formula & symmetry & system & theory & remark & cell volume per atom [Å^3/atom] & expt. \\
\hline
Zn2STe & P3m1 & uniaxial strain ∥ [11-20]: +2% & HSE06 & - & 24.6 & - \\
InAsO4 (indium(III) arsenate) & I-4 & - & PBEsol & - & 18.6 & - \\
Hg2Ge2P3As & C2 & - & PBEsol+D3(BJ) & - & 22.3 & - \\
In2PSb & I-42d & - & HSE06 & - & 30.0 & - \\
Lu6TaO12 & R-3 & - & MACE-MPA-0 (machine-learned potential) & - & 12.9 & - \\
In5PBi2Sb2 & R3m & - & PBEsol & - & 33.9 & - \\
Ta5Au & Cmmm & - & EAM (force field) & doubtful: it relaxed to a cell whose proportions differ from the given one's by over 8% & 18.3 & - \\
SrCuZn2Ga & Imm2 & - & LDA & - & 18.1 & - \\
Nb2MoSi6 & C222 & - & PBEsol & - & 14.0 & - \\
Sc2Cu2C & R-3m & - & PET-OMat-S (machine-learned potential) & - & 15.6 & - \\
CaNiPN & P4/nmm & - & HSE03 & - & 13.4 & - \\
Sr2PdPtAs2 & Pc & - & r2SCAN+D3(BJ)-ATM & - & 23.0 & - \\
TaNbGeSi3 & P4mm & - & HSE06 & - & 14.9 & - \\
AlTe (aluminium monotelluride) & Fm-3m & - & vdW-DF-C09 & - & 25.2 & - \\
Cd8SeTe7 & P-4m2 & - & PET-OMat-S (machine-learned potential) & - & 35.5 & - \\
SrAg2GaAl & Imm2 & - & PET-OMAD-S (machine-learned potential) & doubtful: it relaxed to a cell whose proportions differ from the given one's by over 8% & 21.3 & - \\
TiRuAl2 & F-43m & - & B1WC & - & 14.0 & - \\
Cd5HgO6 & C2/m & - & r2SCAN & - & 13.3 & - \\
Ga2Al2BAs5 & R3m & under biaxial strain of +1% in the (10-10) plane & PBEsol & - & 21.2 & - \\
Cr2MoVN4 & P3m1 & - & r2SCAN & - & 8.7 & - \\
ScGaAl2N4 & P3m1 & uniaxial strain ∥ [0001]: -0.5% & r2SCAN & - & 11.6 & - \\
Al8As3N5 & I-4m2 & - & PBEsol & - & 14.2 & - \\
Cd2HgSe2Te & Cm & - & PBEsol & - & 30.2 & - \\
Rb2O (dirubidium oxide) & P-3m1 & - & PBEsol & - & 33.2 & Rb2O (Fm-3m): volume = 25.52 Å³/atom (diffraction) \\
La2Zr2O5S2 & I4/mmm & pressure: 6 GPa & PET-MAD-S 1.6 (machine-learned potential) & - & 17.2 & - \\
YSH & P63/mmc & - & PBEsol & - & 14.6 & - \\
Zr3NbO8 & P-43m & - & PBEsol & - & 10.9 & - \\
Cs2K2ZnBi2 & R-3m & - & SevenNet-0 (machine-learned potential) & - & 53.3 & - \\
HfNbZn6 & P4/mmm & - & optB88-vdW & - & 15.4 & - \\
AlNbO4 (aluminium niobate) & Cmmm & under biaxial strain of +1% in the (100) plane & TM & - & 10.5 & - \\
RuPt & P4/mmm & - & HSE06 & - & 14.1 & - \\
Nb3Co2Cu & P-3m1 & +2% uniaxial strain along [11-20] & OFR2 & - & 14.1 & - \\